| crystal | space group | system | functional | remark | E_f [eV per atom] | experimental value |
|---|---|---|---|---|---|---|
| NiPtBa2Se6 | Fm-3m | - | r²SCAN | - | -0.91 | - |
| Ti2SiPTe2 | P-4m2 | - | rVV10 | - | -0.63 | - |
| RhCo6Pt | P-6m2 | - | r2SCAN+rVV10 | - | -0.07 | - |
| GeH3BCl5NSi | P21/m | - | r2SCAN+D3(BJ) | - | -0.85 | - |
| MnMg2CaSe4 | Fmmm | - | r²SCAN | - | -1.50 | - |
| Hf3VNi4 | P4/mmm | - | r²SCAN | doubtful | -0.29 | - |
| W3HfO8 | C222 | - | LAK | doubtful: it includes the strain energy of another functional's geometry | -2.31 | - |
| TaGe | Immm | - | r²SCAN | - | -0.24 | - |
| GaIn4As4Sb | R3m | - | PET-OMAD-S (machine-learned potential) | - | -0.18 | - |
| WSTe | Cm | - | r2SCAN+rVV10 | - | -0.48 | - |
| ZnAg2La4Mg | R-3m | - | r²SCAN | - | -0.22 | - |
| Al2GaIn3Sb6 | C222 | - | MS0 | doubtful: it includes the strain energy of another functional's geometry | -0.16 | - |
| KHF2 | R-3m | - | HSE06 | - | -2.37 | KHF2 (I4/mcm): formation enthalpy -927.8 kJ/mol (298.15 K, evaluated thermochemical table) |
| C2H14F4O5SZr | P-1 | - | rVV10 | - | -1.32 | - |
| CoIr2W | I4/mmm | - | r²SCAN | - | -0.24 | - |
| CuSiF6 | P-1 | - | SevenNet-l3i5 (machine-learned potential) | - | -2.54 | - |
| Sc4In2AlN7 | I4mm | - | PBEsol | - | -1.26 | - |
| HgCd2MgTe4 | P3m1 | P3m1 order with 30% unlike pairs | BEEF-vdW | - | -0.45 | - |
| Cu2Rh6Ca3Ba | R3m | - | r2SCAN+rVV10 | - | -0.30 | - |
| CuCsAs | C2/m | - | LDA | doubtful: it includes the strain energy of another functional's geometry | -0.24 | - |
| C5H10N2O2 | C2/c | - | rVV10 | - | -0.26 | - |
| Ni6SnCo | P4/mmm | - | SOGGA | doubtful: it includes the strain energy of another functional's geometry | -0.09 | - |
| Bi2Sr4O | I4/mmm | - | SevenNet-0 (machine-learned potential) | - | -1.49 | - |
| Ga3Te2Se2 | C2/m | - | r²SCAN | - | -0.34 | - |